HfNbAlC [P-3m1] | DFT-PBEsol | lattice parameter along the a axis 3.172 angstrom | c 14.06 angstrom
molybdenum mononitride [P6_3/mmc], Vac_Mo (q = 0) (site 2 of 2), cell size N_atoms = 32 | DFT-PBE | average DOS within approximately ±0.4 eV of the Fermi level 0.386 states/eV per atom
Y3ScSi6N8O6 [Cm] | DFT-PBEsol (remark: doubtful: the cell and its end members may not have kept one structure) | enthalpy of mixing ΔH_mix from the P-421m end members Y2Si3N4O3 and Sc2Si3N4O3 1.167 meV atom⁻¹
ilmenite-type lithium metaniobate | hybrid DFT (HSE06) | theoretical band-gap energy 5.51 eV [observed: LiNbO3 (R3c): optical gap = 3.8 eV (single crystal, approximate, absorption edge at 330 nm)]
gamma-gallium monoselenide, Hg_Ga (site 2 of 2), substituted fraction x = 1/14 | SevenNet-0+D3(BJ) (machine-learned potential) | substitution energy 1.14 eV
Pb3Sn2S4Se [R3m] | PET-MAD-S 1.6 (machine-learned potential) | G_VRH 26.12 GPa | Hill Young's modulus E_H 67.45 GPa | C11 87.43 GPa | C12 31.78 GPa | C13 42.79 GPa | C33 74.92 GPa
LiPd [P-6m2], Vac_Li (q = 0), lithium-rich, 36 atoms/cell | rSCAN (remark: doubtful: it includes the strain energy of another functional's geometry) | formation energy 1.03 eV
In5GaAs5Sb [P3m1], Vac_Ga (q = 0), cell size N_atoms = 48 | WC (remark: doubtful) | total spin magnetic moment of the cell 0.989 Bohr magnetons
C [R-3m], sheet, 2 layers | rev-vdW-DF2 | mean distance to the closest neighbouring atom 1.423 angstrom | separation of the outermost nuclei along the surface normal 3.529 angstrom | average spacing between neighboring layers 3.529 angstrom
cadmium germanium diarsenide, (110) film, about 8 Å thick, orientation given in the ordered crystal's axes, with bismuth in place of the outermost arsenic | HSEsol | electron affinity 3.98 eV
Ti2GeO6 [C2] | DFT-PBEsol | largest normal-mode wavenumber at the simulation cell's Brillouin-zone center 953.0 cm-1 | enthalpy of mixing ΔH_mix from the P3121 end members GeO2 and TiO2 1.108 meV atom⁻¹
CsMnP [P4/nmm], (100) surface, 5.7 Å thick film | DFT-PBEsol | mean distance to the closest neighbouring atom 2.624 angstrom | slab thickness between the outermost nuclei 5.119 angstrom | separation of the closest pair of atoms 2.192 angstrom
Pt3Hg [Pm-3m], Zn_Hg, substituted fraction x = 1/8 | MACE-MPA-0 (machine-learned potential) | substitution energy -1.48 eV
ordered NiGe0.5Si0.5 [Pmn2_1], (100) surface, 5.0 Å thick film | DFT (LDA) | average DOS within approximately ±0.2 eV of the Fermi level 0.497 states/eV per atom
MnFe6 [C2/m] | DFT-PBE | atomic volume 11.4 Å3/atom
MgCd3Zn2Te6 [P3m1], Bi substituting for Te (site 6 of 6), 1 in 18 | DFT-PBEsol (remark: doubtful: the moment doesn't fit the electron count, so bands are partly filled on this k-mesh) | total spin magnetic moment of the cell 0.556 Bohr magnetons | max. atomic spin moment m_s 0.156 Bohr magnetons
periclase (magnesium monoxide), (001) surface, 17.0 Å thick film | DFT (r2SCAN) | valence band maximum below the vacuum level 5.48 eV [observed: MgO (Fm-3m): ionisation energy = 9.1 eV (UPS)]
In4Ga3AlN8 [P3m1], Vac_In (q = 0) (site 2 of 4), 48-atom supercell, elemental reference states | MACE-MPA-0 (machine-learned potential) | formation energy 5.39 eV
IrSn2 [Fm-3m] | PET-OMAD-S (machine-learned potential) | formation energy from the elements -0.31 eV atom⁻¹
boron nitride [P-6m2], sheet, 2-layer slab | r²SCAN+rVV10 (remark: doubtful) | electron affinity 1.05 eV [observed: BN (cubic, F-43m): electron affinity = -0.3 eV]
Na6SiTe [P-6m2] | PET-OMat-S (machine-learned potential) | atomic volume 29.3 Å3/atom
ordered Mg0.5Zn0.5Se [P3m1], (11-20) surface, 8.3 Å thick film | r²SCAN+D4 | valence band maximum below the vacuum level 6.30 eV
MoAsF [R3m] | PBE+D3(BJ) | theoretical minimum direct band gap 1.310 eV
W3Ge2Si4 [C2/m] | MACE-MPA-0 (machine-learned potential) (remark: without LO-TO splitting) | maximum zone-center phonon frequency (no LO-TO splitting) 378 cm-1
3C-metallic silver, (001) surface, 10.1 Å thick film | rev-vdW-DF2 | work function 4.49 eV [observed: work function = 4.64 eV (fcc, single crystal, (001) face)]
rock-salt CrN [Fm-3m], W substituting for Cr, 1 in 16 | DFT-PBEsol (remark: not the ground state) | substitution energy 0.29 eV
titanium disilicide, (001) film, slab thickness of about 11 Å | RPBE | work function 3.59 eV
titanium monosulphide, (10-10) film, roughly 8 Å in thickness, outermost S sites occupied by Te | DFT (r2SCAN) | average DOS within approximately ±0.2 eV of the Fermi level 0.626 states/eV per atom | spin polarization P close to the Fermi level 47.92 % | max. atomic spin moment m_s 0.740 Bohr magnetons
MgHgZnTe3 [Imm2], (100) surface, 8.9 Å film | HSE06@PBE | valence band maximum below the vacuum level 5.66 eV
Lu2CdS4 [I4_1/amd], Bi_Cd, substituted fraction x = 1/4 | MACE-MPA-0 (machine-learned potential) | substitution energy 1.48 eV
TaWS3Te [P3m1], N_S (site 3 of 3), x_N = 3.7% | PBE+D3(BJ) | lattice parameter along the a axis 3.305 angstrom | c 12.38 angstrom | average nearest-neighbor distance at the 3-coordinate dopant site 2.043 angstrom | atomic volume change ΔΩ/Ω_0 -0.253 %
niobium(III) nitride [I4_1md] | PET-OMat-S (machine-learned potential) | atomic volume 11.1 Å3/atom [observed: NbN (Fm-3m): volume = 10.47 Å³/atom (diffraction)]